When Li3Sb (Fm-3m) is measured, the smallest direct gap is 3.1 eV (film, optical). With revTPSS, we obtain for Li3Sb (space group Fm-3m) (+0.5% strain applied along the [111] axis) a calculated Eg^dir of 2.743 eV. With PET-OMat-S (machine-learned potential), we obtain for Mo2IrCu (space group P4mm) a formation energy of 0.13 eV atom⁻¹. In the lab, CaCN2 (R-3m) shows a volume of 14.54 Å³/atom (diffraction). Calculations on CaCN2 (space group R-3m) with DFT (LDA) yield a V/N of 13.8 A^3/atom. Calculations on Ga2AlP2As (space group I-4m2) with DFT (r2SCAN) yield a calculated band-gap energy of 1.82 eV. In experiments on BN (hexagonal layered, P63/mmc), the smallest direct gap is 6.36 eV (film, 300 K, photocurrent excitation spectroscopy). Calculations on BN (space group F-43m) (+3.6% uniaxial strain along [001], other dimensions held) with HSE06@PBE yield a calculated Eg^dir of 10.24 eV. With DFT (PBEsol), we obtain for TaAl (space group P-3m1) a lowest optical phonon frequency at Γ (imaginary shown as negative) of -38.05 1/cm. With HSE06@PBE, we obtain for ordered Sn0.25Ge0.75O2 (space group Immm) a calculated band-gap energy of 3.00 eV. Experiment gives Na2Se (Fm-3m) at ambient pressure a volume of 26.31 Å³/atom (diffraction). Calculations on antifluorite Na2Se (under 2 GPa) with vdW-DF yield a V/N of 25.8 A^3/atom.